Simulation summary

[r²SCAN] MnGeTe3 [#12]: maximum magnetic moment on an individual atom = 4.17 μ_B, saturation magnetic polarisation Js = 0.31 T, absolute DOS spin polarization at EF = 100 %, energy of the lowest non-ferromagnetic order relative to the ferromagnetic state = 43 meV per magnetic atom
[GGA-PBEsol] RbLu2TaO6 [P21]: cell volume per atom = 13.2 Å^3/atom
[HSE] TlHgF3 [#186]: theoretical Eg = 3.51 eV
[HSE] B1 MnO: Eg (HSE06) = 2.90 eV [expt.: band gap = 3.6 eV (manganosite)]
[r²SCAN] In2Bi [#166]: theoretical Eg = 0.00 eV
[GGA-PBEsol] KHgAu(CN)3 [#12]: cell volume per atom = 19.9 Å^3/atom
[r²SCAN] Cu5Mn4O8 [#12] (remark: the magnetic order is undecided): maximum magnetic moment on an individual atom = 3.52 μ_B, saturation magnetic polarisation Js = 0.00 T, absolute DOS spin polarization at EF = 0.0 %, energy of the lowest non-ferromagnetic order relative to the ferromagnetic state = -12.3 meV per magnetic atom
[GGA-PBE] CuO [#139]: modulus of elasticity in shear = 33 GPa, elastic modulus = 87 GPa [expt.: CuO (C2/c): shear modulus = 47 GPa (polycrystal, measured elastic data extrapolated to full density), Young's modulus = 125 GPa (polycrystal, measured elastic data extrapolated to full density)]
[HSE] zircon-type CaCrO4: theoretical min. direct gap = 3.84 eV, density = 3.14 g/cm³ [expt.: density = 3.12 g/cm³]
[r²SCAN] CdZnB4S8 [#81]: theoretical Eg = 3.26 eV
[r²SCAN] CdFeS2 [R-3m]: density = 5.34 g/cm³, energy above the lowest-energy combination of other phases = 163 meV atom⁻¹, cohesion energy = 3.43 eV per atom
[r²SCAN] GdUPt2 [#38]: magnetic moment per atom = 0.00 μB per atom
[r²SCAN] RuOsP8 [#4]: theoretical Eg = 1.51 eV
[r2SCAN+U] Rb3Fe2Cl9 [P-3m1]: magnetic moment per atom = 0.00 μB per atom
[HSE] K2HgBr4 [#4]: theoretical Eg = 3.52 eV
[GGA-PBE] V2Rh3PtGe2 [#115]: maximum magnetic moment on an individual atom = 1.32 μ_B, saturation magnetic polarisation Js = 0.00 T, absolute DOS spin polarization at EF = 0.0 %, energy of the lowest non-ferromagnetic order relative to the ferromagnetic state = -2.2 meV per magnetic atom
[r²SCAN] Ca2Pt2Al [#15]: density = 7.75 g/cm³, cohesion energy = 4.91 eV per atom, total density of states (TDOS) at EF = 0.33 per eV per atom
[r²SCAN] Ag3CrO4Cl [#129]: formation energy per atom = -1.05 eV per atom
[HSE] Pb2ZnTeO6 [#148]: theoretical Eg = 2.82 eV
[r²SCAN] B2 HoMg (remark: 4f moments left out): magnetic moment per atom = 0.00 μB per atom
[r²SCAN] Li2BaCaN2 [#11]: cell volume per atom = 16.2 Å^3/atom
[r2SCAN+rVV10] Cs2PbCl6 [#225]: formation energy per atom = -1.69 eV per atom
[r2SCAN+rVV10] Ba4NI3Cl2 [P1]: magnetic moment per atom = 0.00 μB per atom
[r2SCAN+rVV10] Sb3O4F [P2/c]: modulus of elasticity in shear = 24 GPa, elastic modulus = 61 GPa